First-principles data

When WZ AlAs is calculated with HSE06@PBE, the computed band gap is 2.38 eV. In the lab, AlAs (phase not stated) shows a band gap of 2.23 eV (indirect, Gamma-X). When Pb4Fe3Ru (R3, No. 146) is calculated with DFT (PBEsol), the formation enthalpy is 0.51 eV per atom. When Ti2Sc2O7 (Fd-3m, No. 227) is calculated with DFT (r2SCAN), the volume per atom is 10.8 Å³ per atom. When AlInP2 (P3m1, No. 156) (+0.5% biaxial strain in the (0001) plane) is calculated with HSE06@PBE, the computed lowest direct band-gap energy E_dir is 1.995 eV. As measured, Al0.5In0.5P (alloy, F-43m) has a smallest direct gap of 2.69 eV (film, 5 K). When CoFeMn (I4mm, No. 107) is calculated with LAK, the density of states N(E) averaged over approximately E_F ± 0.2 eV is 0.499 states/eV per atom, the average band velocity magnitude at E_F is 3.999 10⁵ m/s, the spin polarization near the Fermi level is -24.22 % and the largest local magnetic moment (spin contribution) is 3.171 Bohr magnetons. When hcp Mg (-3.6% biaxial strain in the (11-20) plane) is calculated with rVV10, the volume per atom is 21.7 Å³ per atom. As measured, unstrained Mg (P63/mmc) has a volume of 23.24 Å³/atom (diffraction). We ran DFT (PBE) on GaAl4PAs4 (R3m) (+2% biaxial strain in the (0001) plane) and found that its lowest zone-center optical phonon frequency (negative if imaginary) is 50.15 cm-1. We ran vdW-DF2 on PbAu4SiP4 (Amm2, No. 38) and found that its density of states N(E) averaged over approximately E_F ± 0.2 eV is 0.336 states/eV per atom. When cubic perovskite SnPbO3 is calculated with DFT (PBE) (remark: doubtful), the hole conductivity effective mass (directional harmonic mean) is 1.504 mₑ. We ran DFT (PBE) on a 2D sheet of TaAlS2Se2 and found that its computed band gap is 0.00 eV. We ran DFT (LDA) on Al2SbF (P-6m2, No. 187) and found that its density of states N(E) averaged over approximately E_F ± 0.2 eV is 0.424 states/eV per atom. When fluorite-type Al2Cu (Fm-3m, No. 225) is calculated with PET-OMAD-S (machine-learned potential), the longitudinal acoustic velocity (polycrystalline average) is 6.406 km/s, the polycrystalline transverse sound velocity is 3.592 km/s and the Debye temperature derived from elastic moduli is 475.6 K. Measurements on Al2Cu (I4/mcm) find a Debye temperature of 402 K (single crystal, from elastic constants, pulse-echo-overlap elastic constants at 4.2 K). We ran HSEsol on MnBr2 (C2/m, No. 12) (+4.5% shear strain between [010] and [001]) and found that its total magnetic moment per atom is 0.00 μB per atom. When SnSi3O8 (C2, No. 5) (+1.5% biaxial strain in the (001) plane) is calculated with rigid-ion Morse (force field), the volume per atom is 15.3 Å³ per atom. When InSb (I-4m2, No. 119) (on the lattice of GaSb) is calculated with r²SCAN+D3(BJ), the density of states N(E) averaged over approximately E_F ± 0.2 eV is 0.321 states/eV per atom and the average band velocity magnitude at E_F is 13.72 10⁵ m/s. When CoCu (P-6m2, No. 187) is calculated with DFT (PBEsol), the density of states N(E) averaged over approximately E_F ± 0.2 eV is 1.045 states/eV per atom, the average band velocity magnitude at E_F is 3.105 10⁵ m/s, the spin polarization near the Fermi level is -66.82 % and the largest local magnetic moment (spin contribution) is 1.595 Bohr magnetons.